Simulation summary

crystal	symmetry	case	theory	remark	result	measured
Na3AlP2	Ibam	-	r2SCAN	without LO-TO splitting	highest phonon wavenumber at q = 0 (without LO–TO splitting) 409 cm^-1	-
monoclinic CuInW<sub>2</sub>O<sub>8</sub>	C2/c, No. 15	-	PBEsol	-	volume 11 Å³/atom	volume = 11.68 Å³/atom (diffraction)
tetragonal Ti<sub>2</sub>NbAu	P4/mmm, No. 123	constrained to the Zr<sub>2</sub>NbAu lattice	PBEsol	-	DOS within ~0.2 eV of E<sub>F</sub> 1.280 states/eV per atom; mean Fermi speed 2.830 10⁵ m/s	-
Mg4TaNbN6	Cm	at 2.5 GPa	optB88-vdW	-	theoretical VBM–CBM gap 1.9 eV	-